DFT results

Compound & Space group & Functional & Volume [Å³ per atom] & observed \\
\hline
ReB2-type RuB2 & P63/mmc & DFT (PBEsol) & 8.8 & RuB2 (Pmmn): volume 8.97 Å³/atom (diffraction) \\
Cu5Ge & Cmmm, #65 & PET-MAD-S 1.6 (machine-learned potential) & 12.1 & - \\
A15 V3Pd & Pm-3n & SevenNet-l3i5 (machine-learned potential) & 14.0 & volume 14.07 Å³/atom (diffraction) \\
Ga4Al4Te3SeS4 & P3m1 & r²SCAN+D3(BJ) & 25.3 & - \\
SrLa2 & P-3m1 & DFT (r2SCAN) & 43.1 & - \\
La4Zn2O & I4/mmm & MACE-MPA-0 (machine-learned potential) & 26.8 & - \\
V2W2B3C & Cm, #8 & DFT (PBEsol) & 9.4 & - \\
Sc3RuCo2Sn3 & P-62m & PET-OMat-S (machine-learned potential) & 18.1 & - \\
Nb5MoN6 & P-31m, #162 & DFT (PBEsol) & 10.5 & - \\
HfGeO4 & I41/amd & r²SCAN+D3(BJ)-ATM & 11.6 & HfGeO4 (I41/a): volume 10.34 Å³/atom (diffraction) \\
CoIr3Pt4Si4 & I-42m, #121 & SevenNet-l3i5 (machine-learned potential) & 14.5 & - \\
RbHgBr3 & C2/m & hybrid DFT (HSE06) & 39.3 & - \\